Calculated properties

Cd$_{4}$ZnSeS$_{4}$ in Cm, +2.4% strain along [010], no Poisson relaxation by PBEsol → strain-induced change in total energy 3.545 meV atom⁻¹, uniaxial normal stress (compression negative) 2.148 GPa
SbB$_{2}$N$_{3}$ in P6$_{3}$/mmc by LDA → density of states within about 0.4 eV of the Fermi energy 0.376 states/eV per atom
Li$_{3}$Zn in Fm-3m by PBE → cell volume per atom 16.5 A^3/atom
27R-SiC in R3m by non-SCC DFTB (tight binding) → cell volume per atom 10.5 A^3/atom [lab value: volume 10.34 Å³/atom (27-layer polytype, diffraction)]
NaAlTe$_{2}$ in I4/mcm, +4.5% strain along [100], no Poisson relaxation by GW (G0W0 from PBEsol) → calculated E$_{g}$^dir 2.246 eV
ScInCd$_{2}$Al$_{2}$O$_{8}$ in Pm, pressure: 3 GPa by PBE → longest Al–neighbour distance in the first coordination sphere 1.930 Å, volume change -1.927 %
CoNiSi$_{2}$ in Pmc2$_{1}$, pressure: 9 GPa by PBE → cell volume per atom 11.4 A^3/atom
LaCo5 in Cccm, -3.6% uniaxial strain along [010] by PBEsol → magnetic moment 1.09 Bohr magnetons per atom [lab value: unstrained LaCo5 (P6/mmm): net moment 1.41 μB/atom (at 4.2 K, by magnetisation measurements)]
IrPtSi$_{2}$ in Pmn2$_{1}$, uniaxial strain ∥ [100]: -0.5% by r2SCAN → longest Pt–neighbour distance in the first coordination sphere 3.006 Å, average transverse strain 0.149 %
ordered Hg$_{0.5}$Cd$_{0.5}$Se in P3m1 by Stillinger-Weber (force field) → Hill-averaged shear modulus G$_{H}$ 24.62 GPa, VRH-averaged elastic modulus E 63.89 GPa, elastic modulus C$_{11}$ 87.38 GPa, elastic modulus C$_{12}$ 36.97 GPa, elastic modulus C$_{13}$ 33.35 GPa, elastic modulus C$_{33}$ 91.06 GPa
SnGe7Si2 in R3m, +2.25% biaxial strain in the (0001) plane, other dimensions held by vdW-DF (remark: doubtful) → density of states within about 0.2 eV of the Fermi energy 0.034 states/eV per atom
Li4SnH4 in I4/m by PBEsol → density of states within about 0.2 eV of the Fermi energy 0.158 states/eV per atom